At the SG4 level, the (100) surface of InAl2NP2 (space group Imm2) (5.6 Å film) (remark: doubtful: it includes the strain energy of another functional's geometry) shows a surface energy of 1.04 J/m2. At the PET-MAD-S 1.6 (machine-learned potential) level, Heusler Pd$_{2}$MgSb(110) surface (11.4-Å-thick slab) shows a surface energy of 0.77 J/m2. At the DFT-HSE06 level, the Co$_{\mathrm{Y}}^{0}$ defect in rhombohedral Co$_{3}$Y$_{2}$Ge (space group R$\bar{3}$m, rhombohedral) (24-atom supercell) (remark: doubtful: the cells may be in different spin or electronic states, so their differences needn't come from the stated change) shows an electronic density of states near the Fermi level (within about 0.4 eV) of 0.347 states/eV per atom. At the DFT (LDA) level, a nanosheet of monoclinic TaZr$_{4}$S$_{10}$ (space group C2/m, monoclinic) (number of layers: 1) shows an electronic density of states near the Fermi level (within about 0.2 eV) of 0.310 states/eV per atom. According to PET-MAD-S 1.6 (machine-learned potential), the Pb$_{\mathrm{Tl}}$ defect (next to 2 At and 4 Br) in orthorhombic Tl$_{4}$Br$_{3}$At (space group Cmmm, orthorhombic) (1 out of 16) has an energy of substitution of 0.46 eV. According to DFT-PBEsol, the B$_{\mathrm{i}}^{0}$ defect in orthorhombic OsPuB$_{4}$ (space group Cmmm, orthorhombic) (pure-element reservoirs, 24-atom supercell) (remark: not the ground state) has a formation energy E$_{f}$ of 3.40 eV. At the HISS level, trigonal Co$_{2}$Rh$_{3}$Ru(11$\bar{2}$0) surface (space group P3m1, trigonal) (5.3-Å-thick slab) shows a calculated E$_{g}$ of 0.00 eV. According to mBEEF, trigonal IrLaSr (space group P3m1, trigonal) has an electronic density of states near the Fermi level (within about 0.4 eV) of 0.496 states/eV per atom. In the lab, PtIn2 (Fm-3m) shows a volume of 21.37 Å³/atom (diffraction). According to DFT-r2SCAN, PtIn2 (space group I4/mcm) has an atomic volume of 20.4 Å³ per atom. At the rVV10 level, the Cr$_{\mathrm{Mo}}$ defect (3-fold site) in trigonal VMoS$_{3}$Te (space group P3m1, trigonal) (1 out of 6) shows a unit-cell parameter a of 3.306 Å, a length of lattice vector c of 25.21 Å, an average distance from the dopant site to its 3 nearest neighbors of 2.342 Å and a relative change in mean atomic volume of -0.704 %. According to GW (G0W0 from HSE06), trigonal Sn$_{12}$GeSiO$_{16}$ (space group P3m1, trigonal) has a calculated largest spacing between adjacent energy levels near the Fermi level of 3.198 eV and a calculated energy separation between the highest filled and lowest empty states of 3.198 eV. According to r2SCAN+D3(BJ), the O$_{\mathrm{i}}^{0}$ defect in rhombohedral RhAg$_{2}$Cl$_{6}$ (space group R$\bar{3}$, rhombohedral) (36-atom supercell) has a largest host-atom relaxation distance of 0.888 Å. According to DFT-PBEsol, tetragonal AuYO(100) surface (space group P4/nmm, tetragonal) (3.8-Å-thick slab) has a CBM depth below vacuum of 3.62 eV. At the optPBE-vdW level, the (110) surface of Cs2ThH2S4 (space group P-1) (6.5 Å film) shows an ionization energy of 4.80 eV. According to DFT (LDA), MoNi5 (space group F-43m) has an electronic density of states near the Fermi level (within about 0.4 eV) of 1.000 states/eV per atom. At the DFT-HSE06 level, triclinic Al$_{2}$Ga$_{4}$PSb$_{2}$As$_{3}$ (space group P1, triclinic) shows an atomic volume of 24.3 Å³ per atom. According to r2SCAN+SOC, Pd5Au2Zn2 (space group C2/m) has an electronic density of states near the Fermi level (within about 0.2 eV) of 0.398 states/eV per atom. According to BEEF-vdW, rhombohedral Ga$_{2}$ZnRuSc$_{4}$(10$\bar{1}$0) surface (space group R$\bar{3}$m, rhombohedral) (5.3-Å-thick slab) has an electronic density of states near the Fermi level (within about 0.2 eV) of 0.757 states/eV per atom. At the SevenNet-l3i5+D3(BJ) (machine-learned potential) level, monoclinic Y$_{2}$NBr$_{3}$ (space group C2/m, monoclinic) shows a G$_{H}$ of 13.78 GPa, an aggregate Young's modulus Y (VRH) of 34.35 GPa, a Γ-point frequency of the computational cell's topmost phonon branch of 557.9 cm^-1, a Poisson's ratio ν$_{H}$ in the Hill approximation of 0.246, a v$_{L}$ (polycrystal) of 2.956 km s⁻¹ and a S-wave velocity of the polycrystalline material of 1.715 km s⁻¹. At the PET-MAD-S 1.6 (machine-learned potential) level, monoclinic VMoTe$_{4}$ (space group Cm, monoclinic) (remark: doubtful: it includes the strain energy of another functional's geometry) shows a heat of formation of -0.33 eV/atom. At the DFT-PBEsol level, hexagonal RuNbGe (space group P$\bar{6}$m2, hexagonal) shows a heat of formation of -0.43 eV/atom. According to MS0, monoclinic IrTaO$_{4}$ (space group C2/m, monoclinic) has a m$_{h}$* (harmonic average over directions) of 0.624 mₑ. According to DFT-PBEsol, tetragonal Zn$_{4}$PtHf$_{5}$(101) surface (space group P4/mmm, tetragonal) (12.9-Å-thick slab) has a calculated E$_{g}$ of 0.00 eV. According to PBEsol+SOC, tetragonal Mn$_{2}$YSi$_{2}$ (space group I4/mmm, tetragonal) has a calculated E$_{g}$ of 0.00 eV.